Calculated properties

Task: estimate the PBEsol result for RuIrNi₄Al₂C in P4mm (1/1 superlattice).
Answer: E_f -0.34 eV per atom

Task: estimate the PET-OMAD-S (machine-learned potential) result for TiTaCN in C2/m.
Answer: E_f -1.26 eV per atom

Task: estimate the BEEF-vdW result for Ti₂Co₄IrPt in P4/mmm (1/1 superlattice).
Answer: DOS near EF (about ±0.4 eV) 1.174 states/eV per atom

Task: estimate the r²SCAN result for Y₂C₃N₆ in C2/m.
Answer: median optical transition energy 7.257 eV

Q: What does PBEsol give for IrPtAl₂ in Fm3̄m (1/1 superlattice)?
A: The E_f is -0.88 eV per atom.

Q: What does PET-OMat-S (machine-learned potential) give for V3Mo3RhGa in R3 (1 + 1 superlattice)?
A: The VRH shear modulus G is 89.27 GPa, the E_VRH is 234.3 GPa, the maximum phonon frequency at Γ (simulation cell) is 283.3 1/cm, the ν (Hill average) is 0.312, the polycrystalline longitudinal sound velocity is 6.105 km s⁻¹ and the transverse sound velocity vt of the polycrystalline aggregate is 3.190 km s⁻¹.

Q: What does LDA give for a two-dimensional structure of FeCl₂ (bilayer, 180° twist, Cl on top of Cl)?
A: The WF is 5.69 eV.

Task: estimate the LDA result for CuAu-ordered CuInS₂ in P4̄m2.
Answer: elastic stiffness c44 37.52 GPa, ν (Hill average) 0.348, polycrystalline longitudinal sound velocity 4.920 km s⁻¹, transverse sound velocity vt of the polycrystalline aggregate 2.378 km s⁻¹ and elastic Debye temperature θD 291.7 K
Experimentally, CuInS2 (roquesite, I-42d) has a Debye temperature of 273 K (extrapolated to 0 K).

Task: estimate the HSE06 result for ZnGeP2 in R3m (remark: doubtful: it includes the strain energy of another functional's geometry).
Answer: E_f -0.16 eV per atom
Measurements on ZnGeP2 (I-42d) find a formation enthalpy of -96.7 kJ/mol, or -0.251 eV/atom.

Task: estimate the rev-vdW-DF2 result for a two-dimensional structure of Ge₂SeTe (bilayer, 180° twist, Se on top of Te).
Answer: bilayer E_bind per unit area 0.357 J/m^2

Task: estimate the r²SCAN result for A15 V₃Si.
Answer: V/N 12.8 A^3/atom
Experiment gives it a volume of 13.15 Å³/atom (diffraction).

Task: estimate the r²SCAN result for Mo2AsP in Pmm2 (2 + 2 superlattice).
Answer: avg. distance from As to its 6 NNs 2.535 Å

Task: estimate the PET-OMAD-S (machine-learned potential) result for Nb5V5Pd2 in Pmmm (1 + 1 superlattice).
Answer: bulk elastic modulus 169 GPa

Q: What does r²SCAN give for ScInN2 in P-421m (2 + 2 superlattice)?
A: The threshold energy for strong absorption (10 per micrometer) is 3.129 eV, the reflectance at 589 nm is 20.99 %, the n(589 nm) is 2.691, the absorption index k at 589 nm is 0.007, the n(193 nm) is 2.305 and the absorption index k at 193 nm is 1.913.

Q: What does mBEEF give for BaN₂ in C2/c?
A: The theoretical bandgap is 0.00 eV.

Task: estimate the HSE06 result for Ni₃Pt in I4/mmm (remark: doubtful: it includes the strain energy of another functional's geometry).
Answer: E_f -0.21 eV per atom